compound; symmetry; case; method; remark; result; measured
AgGaSSe; I212121; -; WC; -; lowest zone-center optical phonon frequency (negative if imaginary) 17.24 cm-1; -
K2I3Br; C2/m; -; r2SCAN; -; atomic volume 48.1 Å³/atom; -
PdNiCuSi; No. 119; on the lattice of PdNiCuGa; r2SCAN; -; "product of resistivity and electron mean free path, averaged over directions 7.989 10⁻¹⁶ Ω m²; resistivity–mean free path product in the basal plane 9.281 10⁻¹⁶ Ω m²; c-axis resistivity–mean free path product 6.248 10⁻¹⁶ Ω m²"; -
LiGaGe; F-43m; -; r2SCAN; -; atomic volume 17.6 Å³/atom; LiGaGe (P63mc): volume 17.07 Å³/atom (diffraction)
NiPtAu2; No. 10; -; EAM (force field); -; atomic volume 15.0 Å³/atom; -
Mg2Sc2Ir4B; No. 139; -; HSE06; -; E_form -0.81 eV/atom; -
LiO; No. 189; +2% uniaxial strain along [1-100]; HSE06+BSE; -; Eb^exc of the direct-exciton ground state 3.279 eV; -
Fe3AlGe2; No. 65; -; r2SCAN+rVV10; -; "near-Fermi-level density of states (DOS, window half-width ≈ 0.4 eV) 0.444 states/eV per atom; spin polarization near EF -19.75 %; maximum local spin moment 2.202 μB"; -
SiGe; Amm2; +3% shear strain between [100] and [001]; PBEsol; -; "energy relative to the unstrained structure 4.057 meV per atom; shear stress component 2.035 GPa"; -
CsLiTeBr4Cl2; No. 5; -; r2SCAN; doubtful; hole effective mass (harmonic mean over directions) 5.308 m0; -
Ti4GaSnN2; No. 187; on the lattice of Zr4GaSnN2; PBEsol; -; "ab-plane electron-phonon resistivity at room temperature 36.97 μΩ-cm; c-axis resistivity due to electron-phonon scattering at room temperature 182.6 μΩ-cm; EPC constant λ 0.594; electronic MFP λe (T = 300 K) 3.063 nm"; -
MnO; P63mc; on the lattice of CdO; r2SCAN; -; maximum local spin moment 4.413 μB; unstrained MnO (Fm-3m): ordered moment 4.79 μB (for Mn)